Ag2Ga2Se3Te [P3m1, #156] was studied in DFT (LDA), where its V/N equals 22.6 Å³ per atom. Within DFT (LDA), a sheet of ZrSnSe4 is found to have an electron work function of 6.02 eV. Within DFT-PBEsol, Ga3AlP3As [Cm, #8] (+3% uniaxial strain along [010]) is found to have a computed minimum vertical band gap of 1.213 eV. Within PBE+D3(BJ), TaWS2Se2 [P3m1, #156] (+0.75% uniaxial strain along [11-20]) is found to have a V/N of 19.4 Å³ per atom. Mg2ZnO3 [P-3m1, #164] (-2% uniaxial strain along [0001]) was studied in GW (G₀W₀@PBE), where its computed Eg equals 5.17 eV. CuAu-ordered InGaSb2 [P-4m2] (+3.6% shear strain between [110] and [001]) was studied in DFT-PBEsol, where its strain energy Es equals 3.941 meV per atom and its σ_shear equals 1.126 GPa. antifluorite magnesium plumbide was studied in DFT-PBEsol, where its V/N equals 26.6 Å³ per atom. Experiment gives it a volume of 26.62 Å³/atom (diffraction). Within DFT-PBE, a sheet of Cd2AsBr (+1.6% uniaxial strain in its plane, at right angles to a shortest lattice vector) is found to have a mean nearest-neighbor separation of 2.660 Å, a separation of the outermost nuclei along the surface normal of 3.914 Å and a longest Br–neighbour distance in the first coordination sphere of 2.936 Å. Within DFT-r2SCAN, Na2PbSiO4 [Pmmm, #47] (remark: doubtful: it includes the strain energy of another functional's geometry) is found to have a ΔEf of -1.59 eV per atom. Within r²SCAN+D3(BJ), zirconium tribromide (ZrBr3) [P63/mcm, #193] (+0.8% biaxial strain in the (11-20) plane) is found to have a V/N of 31.2 Å³ per atom. Within DFT-r2SCAN, zirconium nitride (ZrN) [P63/mmc, #194] (-0.5% biaxial strain in the (11-20) plane) is found to have a unit-cell parameter a of 3.177 Å, a cell parameter along the c axis of 5.461 Å, a theoretical density of 7.293 g/cm3, a mean nearest-neighbor separation of 2.283 Å, a distance from zirconium to the closest atom in its first coordination shell of 2.283 Å and a longest Zr–neighbour distance in the first coordination sphere of 2.293 Å. As measured, unstrained ZrN (cubic, Fm-3m) has a density of 7.32 g/cm³ (293 K). Within DFT-r2SCAN, FeNi2TeO6 [R3, #146] (remark: not the ground state) is found to have a computed Eg of 0.00 eV. Hf3TiNb2N6 [C2/m, #12] was studied in DFT-r2SCAN, where its distance from hafnium to the closest atom in its first coordination shell equals 2.157 Å and its longest Hf–neighbour distance in the first coordination sphere equals 2.235 Å. Within MACE-MPA-0+D3(BJ) (machine-learned potential), InGaS2 [R3m, #160] is found to have a ΔEf of -0.64 eV per atom. Within DFT-PBEsol, Fe6AuSn4 [R-3m, #166] is found to have a unit-cell parameter a of 5.350 Å, a cell parameter along the c axis of 20.64 Å, a theoretical density of 9.804 g/cm3 and a mean nearest-neighbor separation of 2.546 Å. MgAgCd2 [Fm-3m, #225] was studied in PET-OMat-S (machine-learned potential), where its V/N equals 20.1 Å³ per atom.